DFT results

Zr5Ti3N8 (P2/m), neutral H interstitial, 32-atom cell by r2SCAN => DOS within ~0.4 eV of E<sub>F</sub> 0.363 states/eV per atom
ordered In<sub>0.8</sub>Ga<sub>0.2</sub>As (#82) by PET-MAD-S 1.6 (machine-learned potential) => cell volume per atom 27 Å³ per atom
ordered Hg<sub>0.5</sub>Zn<sub>0.5</sub>Se, slab cut parallel to the (100) plane, t<sub>film</sub> ≈ 11 Å, surface ∥ parent {10-10}_hex, S replacing the outermost Se by PBEsol => computed E<sub>gap</sub> 0.9 eV
NbO-type NW (1 1 0), 12.5 Å thick layer by r2SCAN+SOC => E<sub>vac</sub> − E<sub>F</sub> 3.8 eV [experiment: NW (phase not stated): work function 5 eV (capacitor top electrode material)]
HfZrTi<sub>2</sub>Si<sub>8</sub> (hafnium zirconium titanium silicide) (#6), Ta replacing Ti (site 1 of 2), 1 out of 4 by r2SCAN => DOS within ~0.4 eV of E<sub>F</sub> 0.311 states/eV per atom
NaHF2 (Pnnm), Cd substituting for Na, 1 in 8 by HSE06 => computed largest E<sub>g</sub> near the Fermi energy 5.726 eV, computed energy separation between the highest filled and lowest empty states 1.217 eV, net magnetic moment of the simulation cell (spin only) 1 μB, largest local magnetic moment (spin contribution) 0.411 μB
Ba<sub>3</sub>Ga<sub>2</sub>Si<sub>4</sub> (barium gallium silicide) (#12), (0 0 1) face, 8.8 Å thick layer by HSE06 (remark: doubtful: it includes the strain energy of another functional's geometry) => surface energy 0.5 J/m²
Pd4AuIn (C2/m), (100) surface, 16.8 Å film by PBEsol => surface energy 1.8 J/m²
CsRbY<sub>2</sub>Se<sub>4</sub> (cesium rubidium yttrium selenide) (#187), (11-20) face, 10.4 Å thick layer by mBEEF => E<sub>vac</sub> − E<sub>CBM</sub> 2.0 eV
RbTlIn2Cl4 (P2/m) by PET-MAD-S 1.6 (machine-learned potential) => θ<sub>D</sub> from elastic constants 124.7 K
ordered Al<sub>0.875</sub>In<sub>0.125</sub>P (#164) by r2SCAN => DOS within ~0.4 eV of E<sub>F</sub> 0.179 states/eV per atom, mixing enthalpy with respect to P63/mmc AlP and P63/mmc InP 36.01 meV per atom
Br<sub>2</sub>ITl (#194), Te replacing I, 1 out of 8 by HSE06+SOC => net magnetic moment of the simulation cell (spin only) 1.021 μB, largest local magnetic moment (spin contribution) 0.597 μB, magnitude of the largest atomic orbital magnetic moment 0.549 μB
C<sub>5</sub>Mo<sub>2</sub>Si<sub>3</sub> (0 1 0) (#44), 22.9 Å thick layer by PBEsol => DOS within ~0.2 eV of E<sub>F</sub> 0.508 states/eV per atom
intermetallic CaPd<sub>2</sub>Sn (1 0 0) (#33), 11.2 Å thick layer by HSE06 => DOS within ~0.2 eV of E<sub>F</sub> 0.457 states/eV per atom
intermetallic Sc<sub>3</sub>Zn<sub>4</sub>Al<sub>2</sub> (#12) by PET-OMAD-S (machine-learned potential) => ΔE<sub>f</sub> -0.4 eV/atom
Y4MnGe8 (Pmm2), neutral Y vacancy (site 3 of 4), 26-atom cell, from the pure elements by PET-OMat-S (machine-learned potential) => E<sub>form</sub> 3.8 eV
Hf<sub>3</sub>ZrTaS<sub>10</sub> (hafnium zirconium tantalum sulfide) (#156) by LDA => DOS within ~0.4 eV of E<sub>F</sub> 0.186 states/eV per atom
intermetallic Zr<sub>3</sub>NbCu<sub>2</sub> (#123), W replacing Nb, 1 out of 4 by r2SCAN => energy of substitution 0.1 eV
Nb<sub>6</sub>Mo<sub>5</sub>Ge (niobium molybdenum germanide) (#71), (0 0 1) face, 13.5 Å thick layer by HSE03 => computed E<sub>gap</sub> 0.0 eV
Fe2Ni10AsP (I4/mmm) by mBEEF => DOS within ~0.4 eV of E<sub>F</sub> 0.505 states/eV per atom, spin polarisation of the electronic states near the Fermi level -35.40 %, largest local magnetic moment (spin contribution) 3.358 μB
Ni<sub>3</sub>AgSn<sub>2</sub>Sb (nickel silver tin antimonide) (#8), (0 1 0) face, 4.1 Å thick layer by GAM (remark: doubtful: it includes the strain energy of another functional's geometry) => surface energy 0.7 J/m²
intermetallic Ca<sub>2</sub>Cu<sub>3</sub>AlSn<sub>4</sub> (#115) by r2SCAN => unit-cell parameter a 4.329 Å, lattice constant c 11.54 Å, density ρ 5.930 g cm⁻³, mean distance to the closest neighbouring atom 2.753 Å, Al–neighbour distance averaged over the 8 closest atoms 2.889 Å
ordered MgSe<sub>0.25</sub>Te<sub>0.75</sub> (#160), Br replacing Se, 1 out of 4 by mBEEF (remark: doubtful: it includes the strain energy of another functional's geometry) => energy of substitution 1.9 eV
Y<sub>5</sub>Ge<sub>3</sub> (yttrium germanide) (#193) by LDA => DOS within ~0.4 eV of E<sub>F</sub> 0.653 states/eV per atom
AtBi (#12), Pb replacing Bi (5-fold site), 1 out of 12 by r2SCANh => largest local magnetic moment (spin contribution) 0.247 μB
intermetallic TiRh<sub>5</sub>Ga<sub>4</sub> (1 1 0) (#123), 6.2 Å thick layer by HSE06 => DOS within ~0.2 eV of E<sub>F</sub> 0.370 states/eV per atom
intermetallic CeIr<sub>2</sub>Sn<sub>2</sub> (1 0 0) (#129), 4.4 Å thick layer by r2SCAN => DOS within ~0.2 eV of E<sub>F</sub> 1.605 states/eV per atom, largest local magnetic moment (spin contribution) 0.050 μB
RaMg2S3 (Immm), (010) surface, 7.8 Å film by r2SCAN => valence band maximum below the vacuum level 4.7 eV
intermetallic SrZn<sub>3</sub> (#59), Mg replacing Zn (site 1 of 2), dopant: Mg, 4.17% by HSE03 => DOS within ~0.4 eV of E<sub>F</sub> 0.442 states/eV per atom
erbium cobalt silicide (ErCo2Si2) (I4/mmm) by PBEsol => cell volume per atom 14 Å³ per atom [experiment: volume 14.56 Å³/atom (295 K, diffraction)]
α-Rb2Te (Pnma), (001) surface, 10.9 Å film by WC => valence band maximum below the vacuum level 2.8 eV [experiment: Rb2Te (phase not stated): ionisation energy 3.7 eV (photoemission threshold)]
intermetallic HfTa<sub>5</sub>W<sub>6</sub> (0 0 1) (#71), 13.7 Å thick layer by GAM => E<sub>vac</sub> − E<sub>F</sub> 4.7 eV